Calculations on LaYO3 (P3m1) with HSE03 yield a calculated E_gap of 5.27 eV.
With GW (G0W0@PBE), we obtain for zinc-blende AlN (ε_biax = +1.6% in the (110) plane) a calculated E_gap of 4.54 eV. When unstrained AlN (zinc blende, F-43m) is measured, the band gap is 5.34 eV (indirect).
With GLLB-SC, we obtain for cubic Cu2O (Pn-3m, cubic) (under +6.75% shear between [001] and [110]) a calculated E_gap of 0.92 eV. As measured, unstrained Cu2O (Pn-3m) has a band gap of 2.0 eV (bulk).
With r2SCAN+rVV10, we obtain for cubic ZrO2 (Fm-3m) a calculated E_gap of 3.90 eV. In the lab, it shows a band gap of 5.8 eV (cubic fluorite, indirect).
Calculations on GeSi5 (P-6m2) with AM05 yield a calculated E_gap of 0.31 eV.
Calculations on orthorhombic Cr2I2OTe (Pmm2, orthorhombic) with PBE yield a calculated E_gap of 0.00 eV.
Calculations on trigonal ordered Ga0.5Al0.5N (P3m1, trigonal) (ε_biax = -0.8% in the (11-20) plane) with PBEsol yield a calculated E_gap of 2.69 eV.
Calculations on tetragonal ordered Zr0.5Ti0.5O2 (P-4m2, tetragonal) (at 5 GPa) with LDA yield a calculated E_gap of 2.35 eV. Experimentally, Zr0.5Ti0.5O2 (alloy, Pbcn) at ambient pressure has a band gap of 3.65 eV (diffuse reflectance at room temperature).
With PBE, we obtain for tetragonal O2SnZn (P4mm, tetragonal) (at 6 GPa) a calculated E_gap of 0.67 eV.
With HSE06@PBE, we obtain for PbSnZr2O6 (P4/mmm) a calculated E_gap of 3.05 eV.
Calculations on tetragonal ordered Cd0.5Zn0.5SnO2 (P4mm, tetragonal) (at 3 GPa) with HSE06@PBE yield a calculated E_gap of 1.61 eV.
With HSE06@PBE, we obtain for orthorhombic ordered Ge0.5Si0.5O2 (Imm2, orthorhombic) (at 7.5 GPa) a calculated E_gap of 6.20 eV.
Calculations on orthorhombic BiCl2CuTe (Cmcm, orthorhombic) with HSE06 yield a calculated E_gap of 2.14 eV.
Calculations on a sheet of InGaSe2 (+1.6% uniaxial strain in its plane, at right angles to a shortest lattice vector) with HSE06+D3(BJ) (remark: doubtful: the step to a band edge, which was taken from another method's bands, may not hold here) yield a calculated E_gap of 2.10 eV.
Calculations on hexagonal CrS4V (P-6m2, hexagonal) with PBEsol yield a calculated E_gap of 0.00 eV.
With RPBE, we obtain for HfTiIr2Si4 (Pm) (at 4.5 GPa) a calculated E_gap of 0.00 eV.